Computed values

Y2TeS (P63/mmc) by SCAN -> calculated bandgap energy 0.00 eV
Ta2Cr (I4/mmm) by DFT (PBEsol) -> density of states within about 0.2 eV of the Fermi energy 1.139 states/eV per atom, mean carrier speed at the Fermi energy 3.920 10⁵ m/s, arithmetic mean of the Voigt and Reuss shear moduli 46.40 GPa, Hill-averaged Young's modulus 130.2 GPa, elastic tensor component C11 347.1 GPa, elastic tensor component C12 155.9 GPa
PbGeAs2O8 (C2/m) by revTPSS (remark: doubtful: it includes the strain energy of another functional's geometry) -> formation energy -1.32 eV per atom
NaLiPb2Cl6 (R3) by DFT-LDA (remark: doubtful: it includes the strain energy of another functional's geometry) -> formation energy -1.55 eV per atom
PdPtGe (P63mc), -1.2% isotropic strain within the (0001) plane by r2SCAN meta-GGA -> (0001) out-of-plane strain 2.037 %
NiAg5In4 (C2/m), +2.4% biaxial strain in the (001) plane, other dimensions held by r2SCAN meta-GGA (remark: doubtful) -> ΔE vs. the undeformed cell 10.76 meV atom⁻¹
chalcopyrite AgGaTe2, P = 2 GPa by HSE06 hybrid DFT -> dilatation ΔV/V -4.007 %
LuTe (P63/mmc) by DFT (PBEsol) -> volume per atom 26.4 Å3/atom [expt.: LuTe (Fm-3m): volume 26.48 Å³/atom (diffraction)]
C6F6 (P21/c) by HSE06+D3(BJ) -> volume per atom 13.0 Å3/atom [expt.: C6F6 (I41/a): volume 12.62 Å³/atom (125 K, diffraction)]
Zr2Pt2Te3Se5 (Pm), +1.6% uniaxial deformation along [010] by rev-vdW-DF2 -> density of states within about 0.4 eV of the Fermi energy 0.262 states/eV per atom, ΔE vs. the undeformed cell 1.806 meV atom⁻¹, uniaxial stress (tension positive) 1.464 GPa
karrooite (MgTi2O5) (Cmcm) by MS2 -> calculated E_g^dir 3.281 eV [expt.: band gap 3.6 eV (298 K)]
InCu2Sb (P4/mmm) by HSE06 hybrid DFT -> density of states within about 0.2 eV of the Fermi energy 0.369 states/eV per atom, mean carrier speed at the Fermi energy 10.79 10⁵ m/s
Lu2Cu2SrPbS6 (Amm2), using the Lu2Cu2SrPbSe6 cell parameters by MS-PBEl -> calculated E_g^dir 1.803 eV
YLuLa2O6 (P-3m1) by DFT (PBEsol) -> formation energy -3.31 eV per atom
inverse Heusler Mn2CoAl by WC (remark: doubtful) -> largest local spin magnetic moment μ_spin 2.386 Bohr magnetons
Ta2Sn3S6Se4 (P3m1) by SCAN -> density of states within about 0.4 eV of the Fermi energy 0.267 states/eV per atom
bromellite (BeO) by WC -> calculated bandgap energy 7.31 eV [expt.: band gap 10.6 eV]
Ca3BiO6 (R-3), using the Sr3BiO6 cell parameters by BLYP -> density of states within about 0.2 eV of the Fermi energy 1.506 states/eV per atom
Fe2In3 (P-3m1), -1% biaxial strain in the (0001) plane by PBEsol+SOC -> calculated bandgap energy 0.00 eV
Co2B (I4/mcm) by DFT (PBEsol) -> magnetic moment per atom 0.60 Bohr magnetons per atom [expt.: saturation moment per atom 0.507 μB (Al2Cu type, bulk magnetic measurements)]
ScMnGe (P-62m) by HISS -> density of states within about 0.2 eV of the Fermi energy 0.235 states/eV per atom, spin polarisation in the vicinity of the Fermi level -73.88 %, largest local spin magnetic moment μ_spin 4.293 Bohr magnetons
K2TaNbO6 (Cm) by r2SCAN meta-GGA -> volume per atom 12.9 Å3/atom
C8H22N2O20 (P-1), P = 4.5 GPa by rVV10 -> lattice parameter a 5.565 Å, lattice constant b 6.941 Å, c-axis length 10.16 Å, ρ_calc 2.010 g cm⁻³, mean nearest-neighbor separation 1.134 Å, shortest bond length from C to its first coordination sphere 1.241 Å [expt.: C8H22N2O20 (P-1): a = 6.237, b = 7.194, c = 10.475 Å (single crystal, 100 K, single-crystal X-ray diffraction, on the paper's own axes)]
Pb2I3Br (P-3m1), using the Ba2I3Br cell parameters by optB88-vdW -> calculated E_g^dir 1.163 eV
NaLiSn4Cl10 (I422), P = 4 GPa by HSE06@PBE -> calculated E_g^dir 3.546 eV
Y3Co7Cu2 (R-3m) by r2SCAN meta-GGA -> formation energy -0.14 eV per atom
Co3AgCu4 (Cm) by EAM (force field) -> min. optical phonon freq. at Γ (imag. as negative) 57.75 1/cm
CuCrO2 (P63/mmc), -0.75% isotropic strain within the (0001) plane by MACE-MPA-0 (machine-learned potential) -> volume per atom 11.4 Å3/atom [expt.: unstrained CuCrO2 (P63/mmc): volume 10.92 Å³/atom (diffraction)]
Ag2Te (Cmcm) by r2SCAN meta-GGA -> ρ_calc 7.113 g cm⁻³, mean nearest-neighbor separation 2.711 Å, lattice parameter a 4.706 Å, lattice constant b 8.574 Å, c-axis length 7.947 Å, average distance from the Te site to its 5 nearest neighbors 2.743 Å [expt.: Ag2Te (hessite, P21/c): density 8.4 g/cm³]
Co2PdSiO4 (Fmm2), +1.5% isotropic strain within the (001) plane by mBEEF -> volume per atom 12.1 Å3/atom
CrTi2HfC2N2 (Cm), Cm ordering, 42% unlike pairs by r2SCAN meta-GGA -> formation energy -1.26 eV per atom
In2B2As3Sb (Fmm2), P = 0.5 GPa by r2SCAN meta-GGA -> volume per atom 21.5 Å3/atom